Simulation summary

[PBEsol] Nb₅N₆ (P6₃/mcm), biaxial ε_∥ = +2%, (11-20) plane: calculated band-gap energy = 0.0 eV
[rev-vdW-DF2] Mo6GaSb (Pm-3): calculated band-gap energy = 0.0 eV
[PBE] MgZnZr2O6 (Cm): calculated band-gap energy = 2.8 eV
[HSE06] hafnium germanate (I-4m2): calculated band-gap energy = 4.8 eV
[PBEsol] MgGeSi₂N₄ (I-4): calculated band-gap energy = 0.0 eV
[GW (G0W0 from PBE)] Al₂GaAs₃ (P3m1): calculated band-gap energy = 1.7 eV
[HSEsol] sodium lanthanum titanate (Cmmm), cell parameters taken from NaLaHf₂O₆: calculated band-gap energy = 2.7 eV
[vdW-DF] tungsten mononitride (P6₃mc): calculated band-gap energy = 0.0 eV
[WC] AgCuSe (Cmcm), +1.8% shear strain between [001] and [100]: calculated band-gap energy = 0.0 eV
[r2SCAN] TiTaNbC3 (P3m1): calculated band-gap energy = 0.0 eV
[PBEsol] ZrCo₂PbO₆ (P4/mmm): calculated band-gap energy = 0.0 eV
[PBE] Ru₂TiHfO₈ (P2/m): calculated band-gap energy = 0.0 eV
[HSE06@PBE] indium oxyfluoride (Fddd), [100]–[010] shear strain: +2.25%: calculated band-gap energy = 3.0 eV
[PBE+D3(BJ)] Br₂Cl₃F₃ (Cm), biaxial ε_∥ = +1.5%, (001) plane: calculated band-gap energy = 1.7 eV
[PBE0] TiPbBa₂O₆ (Fm-3m): calculated band-gap energy = 3.6 eV
[r²SCAN+rVV10] W₄SeTe₇ (P3m1), biaxial ε_∥ = -1%, (0001) plane: calculated band-gap energy = 0.7 eV
[HSE06@PBE] rocksalt cadmium(II) sulfide (Fm-3m): calculated band-gap energy = 1.1 eV [measured: CdS (P63mc): band gap 2.4 eV (295 K)]
[r2SCAN] Co2Ir (I4/mmm) (remark: not the ground state): calculated band-gap energy = 0.0 eV
[HSEsol] Mo₃WS₃Se₅ (P3m1): calculated band-gap energy = 0.7 eV
[SCAN] A15 PbV₃ (Pm-3n): calculated band-gap energy = 0.0 eV [measured: band gap 0 eV (A15, a metal, no gap)]
[revPBE] Cd₃B₂Pb₃C₂ (P-6m2): calculated band-gap energy = 0.0 eV
[HSE06] ScPb2NbO6 (Pmm2), -3% biaxial strain in the (010) plane: calculated band-gap energy = 3.3 eV [measured: unstrained ScPb2NbO6 (alloy, Pm-3m): band gap 3.2 eV (optical absorption edge)]
[RPBE] Ni₂PClBr₂, 2D form, uniaxially strained in-plane by -3%, normal to a shortest lattice vector: calculated band-gap energy = 0.0 eV
[PBE] MoW (Cmmm), (100) plane strained biaxially by -3%, remaining dimensions unchanged: calculated band-gap energy = 0.0 eV